DFT-r2SCAN run on cubic Li3Sb, -0.75% uniaxial strain along [111] finished: lattice constant a = 6.515 Å, density = 3.424 g/cm³, mean distance to the nearest neighbour = 2.806 Å, shortest distance from Sb to its first shell of neighbours = 2.804 Å, longest distance from Sb to its first shell of neighbours = 2.827 Å, mean transverse strain = 0.010 % [experiment: unstrained Li3Sb (β, BiF3 type, Fm-3m): a = 6.572 Å (low-temperature phase, below 923 K); unstrained Li3Sb (β, Fm-3m): density = 3.29 g/cm³]
DFT-PBE run on CsCl-type RuGa, on the lattice of RuAl finished: elastic constant C44 = 121.7 GPa, Poisson's ratio (Hill average) = 0.306, longitudinal speed of sound in a polycrystal = 5.872 km/s, transverse speed of sound in a polycrystal = 3.103 km/s, elastic Debye temperature = 433.2 K
DFT-PBEsol run on alpha-CsCl (Pm-3m, no. 221) finished: calculated band gap = 5.23 eV [experiment: band gap = 8.3 eV]
DFT-PBEsol run on YScN2 (P3m1, no. 156) finished: elastic Debye temperature = 457.0 K
DFT-PBEsol run on γ-VH2 (Fm-3m) finished: density = 4.868 g/cm³, mean distance to the nearest neighbour = 1.804 Å, lattice constant a = 4.165 Å, mean distance from the V site to its 8 nearest neighbours = 1.804 Å [experiment: density = 4.51 g/cm³, a = 4.27 Å (γ, fcc)]
Stillinger-Weber (force field) run on Hg3STe2 (I-4m2, no. 119) finished: shear modulus (Hill average) = 16.18 GPa, Young's modulus (Hill average) = 43.71 GPa, elastic constant C11 = 70.90 GPa, elastic constant C12 = 33.69 GPa, elastic constant C13 = 41.26 GPa, elastic constant C33 = 65.20 GPa
PET-OMAD-S (machine-learned potential) run on Na7LiSe4 (P-43m) finished: bulk modulus = 26 GPa
PET-OMAD-S (machine-learned potential) run on Al2GaP2As (I-4m2, no. 119) finished: shear modulus (Hill average) = 40.56 GPa, Young's modulus (Hill average) = 103.3 GPa, elastic constant C11 = 140.1 GPa, elastic constant C12 = 31.27 GPa, elastic constant C13 = 57.66 GPa, elastic constant C33 = 112.4 GPa
DFT-PBEsol run on hexagonal close-packed Lu, +1% biaxial strain in the (0001) plane finished: strain normal to the (0001) plane = -0.467 %
PET-OMAD-S (machine-learned potential) run on delta-TiN finished: volume = 9.3 Å³ per atom [experiment: volume = 9.51 Å³/atom (diffraction)]
DFT-PBEsol run on hcp Cd (P63/mmc) (remark: doubtful; without LO-TO splitting) finished: highest zone-center phonon frequency = 94 cm⁻¹
PET-OMAD-S (machine-learned potential) run on ScAl2N3 (I-4m2, no. 119) finished: volume = 11.6 Å³ per atom
DFT-r2SCAN run on δ-TiH2 (Fm-3m, no. 225), +1% biaxial strain in the (001) plane finished: density = 3.916 g/cm³, mean distance to the nearest neighbour = 1.902 Å, shortest distance from H to its first shell of neighbours = 1.902 Å, longest distance from H to its first shell of neighbours = 1.902 Å, strain normal to the (001) plane = -2.946 % [experiment: unstrained TiH2 (fcc, Fm-3m): density = 3.75 g/cm³]
WC run on GeP3 (R-3m, no. 166), on the lattice of SnP3 finished: density of states within about 0.2 eV of the Fermi level = 0.251 states/eV per atom
DFT-PBEsol run on B3 AlP, -4.5% biaxial strain in the (001) plane, other dimensions held finished: mean distance to the nearest neighbour = 2.297 Å, shortest distance from Al to its first shell of neighbours = 2.297 Å, longest distance from Al to its first shell of neighbours = 2.297 Å
DFT-PBEsol run on vacancy-ordered double perovskite Rb2WCl6 (Fm-3m, no. 225) finished: calculated band gap = 0.00 eV